Computed values

## cubic TiZrSr$_{2}$O$_{6}$ (Fm$\bar{3}$m)
rigid-ion Morse (force field) results
V/N: 13.1 Å³ per atom

## cubic CdCaY$_{4}$Se$_{8}$ (F$\bar{4}$3m)
r2SCAN results
V/N: 29.8 Å³ per atom

## CuS2 (Pa-3)
LDA results
V/N: 15.1 Å³ per atom
measured: volume 16.17 Å³/atom (diffraction)

## B2 MgAg (Pm-3m)
PBEsol results
V/N: 17.7 Å³ per atom
measured: volume 18.16 Å³/atom (diffraction)

## magnesia
PBE results
V/N: 9.8 Å³ per atom
measured: volume 9.34 Å³/atom (296 K, diffraction)

## monoclinic Al$_{2}$GaInSb$_{4}$ (Pm)
PBEsol results
V/N: 30.4 Å³ per atom

## orthorhombic MoPAs (Cmc2$_{1}$)
PBE results
V/N: 16.0 Å³ per atom

## AgCuAl (Imm2)
r2SCAN results
V/N: 14.3 Å³ per atom

## orthorhombic MoWSe$_{2}$Te$_{2}$ (Pmn2$_{1}$)
PBE+D3(BJ) results
V/N: 23.1 Å³ per atom

## tetragonal NiCoTiSi$_{6}$ (I4mm)
SevenNet-0 (machine-learned potential) results
V/N: 14.5 Å³ per atom

## orthorhombic KNaCl$_{2}$ (Cmcm)
r2SCAN results
V/N: 28.4 Å³ per atom

## tetragonal RuZrBa$_{2}$O$_{6}$ (P4/mmm)
MACE-MPA-0 (machine-learned potential) results
V/N: 14.5 Å³ per atom

## triclinic V$_{2}$WMoO$_{8}$ (P1)
vdW-DF2 results
V/N: 11.2 Å³ per atom

## MgAl (R-3m)
PBE results
V/N: 19.6 Å³ per atom

## monoclinic zirconium orthosilicate (C2)
PBEsol results
V/N: 16.3 Å³ per atom
measured: ZrSiO4 (I41/amd): volume 10.88 Å³/atom (diffraction)

## C40 niobium disilicide
PET-OMat-S (machine-learned potential) results
V/N: 14.8 Å³ per atom
measured: volume 14.60 Å³/atom (diffraction)

## hexagonal Co$_{6}$ZrYB$_{4}$ (P6/mmm)
PBE results
V/N: 10.6 Å³ per atom

## wurtzite beryllia (P6$_{3}$mc)
PBEsol results
V/N: 6.9 Å³ per atom
measured: volume 6.90 Å³/atom (diffraction)

## trigonal Bi$_{3}$Se$_{2}$S (P$\bar{3}$m1)
PBEsol results
V/N: 26.0 Å³ per atom

## Ti4Al2CN (P-3m1)
PET-OMat-S (machine-learned potential) results
V/N: 13.6 Å³ per atom

## gallium(III) phosphide
PET-MAD-S 1.6+D3(BJ) (machine-learned potential) results
V/N: 19.9 Å³ per atom
measured: volume 20.24 Å³/atom (diffraction)

## Sn4SeS7 (R3m)
PBEsol results
V/N: 23.6 Å³ per atom

## triclinic SnCSi$_{22}$ (P1)
r2SCAN results
V/N: 19.5 Å³ per atom

## rhombohedral Al$_{2}$GaInP$_{4}$ (R3m)
PBEsol results
V/N: 21.5 Å³ per atom

## orthorhombic Al$_{3}$CoRhRu (Amm2)
r2SCAN results
V/N: 12.6 Å³ per atom

## cubic SnHgNb$_{6}$ (Pm$\bar{3}$)
SevenNet-l3i5 (machine-learned potential) results
V/N: 19.0 Å³ per atom

## rhombohedral SnPbBr$_{6}$ (R3)
LDA results
V/N: 31.0 Å³ per atom

## orthorhombic Al$_{5}$PAs$_{4}$ (Imm2)
PET-MAD-S 1.6 (machine-learned potential) results
V/N: 22.4 Å³ per atom

## alpha-quartz silicon dioxide
AM05 results
V/N: 12.3 Å³ per atom
measured: volume 13.03 Å³/atom (diffraction)

## monoclinic BiPd$_{3}$SbSe$_{2}$ (C2/m)
PBE results
V/N: 22.0 Å³ per atom

## M'-yttrium tantalate
SevenNet-0+D3(BJ) (machine-learned potential) results
V/N: 12.4 Å³ per atom
measured: volume 12.25 Å³/atom (diffraction)

## rhombohedral SnPbSSe (R3m)
PBE results
V/N: 27.6 Å³ per atom